Simulation summary

Th2Se3S [Pmc21, orthorhombic]
functional: r2SCAN+rVV10
G-modulus: 38 GPa
Young's modulus: 100 GPa

iron nitride (Fe10N9) [P-4m2, tetragonal]
functional: r2SCAN
total magnetic moment per atom: 0.00 μB/atom

NaBF4 [I-42m, tetragonal]
functional: HSE06, on the structure from HSE06
ε∞ (HSE06): 1.70

copper indium sulfide (CuInS2) [P3m1, trigonal]
functional: r2SCAN+rVV10
volume: 19.1 Å³/atom
observed: CuInS2 (I-42d): volume 21.04 Å³/atom (diffraction)

BaCaP2S6 [P-1, triclinic]
functional: PBE
calculated Eg (direct): 2.97 eV

Ba2LaAl2NbO9 [P-3m1, trigonal]
functional: r2SCAN, from the elastic constants
vL (polycrystal): 7.11 km/s
polycrystalline transverse sound velocity: 4.09 km/s
ΘD (elastic): 584 K

strontium nitride (SrN2) [I4/mmm, tetragonal]
functional: HSE06
E_form: -0.44 eV/atom

Tl5S2Br [I4/mcm]
functional: r2SCAN+rVV10
total magnetic moment per atom: 0.00 μB/atom

AlAsO3 [P21/c, monoclinic]
functional: r2SCAN+rVV10
E_form: -2.26 eV/atom

strontium zinc oxide (SrZnO2) [Pnma, orthorhombic]
functional: r2SCANh
volume: 13.7 Å³/atom
observed: volume 13.90 Å³/atom (diffraction)

BeB2N2 [P63/mmc, hexagonal]
functional: r2SCAN
D_calc: 2.76 g/cm3
crystal binding energy relative to isolated atoms: 5.70 eV/atom
density of states at the Fermi energy: 0.07 per eV per atom

lanthanum nickel ruthenium oxide (La2NiRuO6) [P21/c, monoclinic]
functional: r2SCAN
largest atom-resolved magnetic moment: 1.57 Bohr magnetons
min(E_non-FM) − EFM: -11 meV per magnetic atom

iron aluminum oxide (FeAl3O6) [R3, rhombohedral]
functional: r2SCAN+U
E_form: -2.94 eV/atom

K2CoI2Br2 [P-4, tetragonal]
functional: r2SCAN+U
remark: the magnetic order is undecided
largest atom-resolved magnetic moment: 2.62 Bohr magnetons
μ_0M_s: 0.11 T
min(E_non-FM) − EFM: 0.0 meV per magnetic atom

MgInPTe [Pmn21, orthorhombic]
functional: HSEsol
E_form: -0.62 eV/atom

SrLaCuO4 [I4mm]
functional: r2SCAN
total magnetic moment per atom: 0.00 μB/atom

Lu-Y-Os-Al compound Lu4Y2Os9Al3 [R-3m, rhombohedral]
functional: r2SCAN
total magnetic moment per atom: 0.22 μB/atom

copper manganese fluoride (CuMn2F6) [P21/c, monoclinic]
functional: r2SCAN+U
G-modulus: 30 GPa
Young's modulus: 80 GPa

holmium gallium sulfide (Ho3GaS6) [Cmc21, orthorhombic]
functional: G0W0 with the Bethe-Salpeter equation (from r2SCAN)
remark: 4f levels left out
calculated optical bandgap at the G0W0/BSE level: 3.38 eV
energy of the lowest-lying direct excitonic state at the G₀W₀+BSE level: 3.40 eV
calculated exciton binding energy Eb accounted for in the optical band gap: 0.22 eV
observed: band gap 3.03 eV (powder, optical absorption edge)

NbTe3Br6 [P1]
functional: r2SCAN+rVV10
D_calc: 4.69 g/cm3
crystal binding energy relative to isolated atoms: 2.95 eV/atom

silver copper selenide (AgCuSe) [P212121, orthorhombic]
functional: r2SCAN
volume: 17.8 Å³/atom
observed: AgCuSe (Pmmn): volume 17.57 Å³/atom (diffraction)

Mg-Ni-Bi compound Mg3Ni4Bi3 [P3m1, trigonal]
functional: r2SCAN
volume: 18.2 Å³/atom

cesium iron chromium sulfide (Cs2FeCrS4) [C2, monoclinic]
functional: r2SCAN
remark: the magnetic order is undecided
total magnetic moment per atom: 0.00 μB/atom

lithium vanadium selenide (LiV2Se4) [C2/m, monoclinic]
functional: r2SCAN
volume: 19.9 Å³/atom

Mg2Mn2AsBr5 [Cmmm, orthorhombic]
functional: r2SCAN+U+rVV10
D_calc: 4.32 g/cm3

CaCO2(SO4) [C2, monoclinic]
functional: HSE06
calculated band gap: 6.46 eV

Rb-In-Pb compound Rb5InPb8 [R-3m, rhombohedral]
functional: r2SCAN+rVV10
K0: 17 GPa

KFeSn3O8 [Cm]
functional: r2SCAN+U
largest atom-resolved magnetic moment: 4.00 Bohr magnetons
μ_0M_s: 0.00 T
min(E_non-FM) − EFM: -12 meV per magnetic atom

WNiP2 [P63/mmc]
functional: r2SCAN
D_calc: 9.41 g/cm3
E_hull (compound itself excluded from the hull): -49 meV per atom
crystal binding energy relative to isolated atoms: 5.36 eV/atom
density of states at the Fermi energy: 0.24 per eV per atom

chromium vanadium oxide (CrVO2) [P2/c, monoclinic]
functional: r2SCAN+U
D_calc: 4.70 g/cm3
E_hull (compound itself excluded from the hull): 157 meV per atom

Rb2LuMnO4 [P-1]
functional: r2SCAN+U+rVV10
largest atom-resolved magnetic moment: 3.40 Bohr magnetons
μ_0M_s: 0.00 T
min(E_non-FM) − EFM: -9 meV per magnetic atom

double perovskite Ba2InTaO6
functional: r2SCAN+rVV10
D_calc: 7.80 g/cm3
E_hull (compound itself excluded from the hull): -78 meV per atom
crystal binding energy relative to isolated atoms: 6.31 eV/atom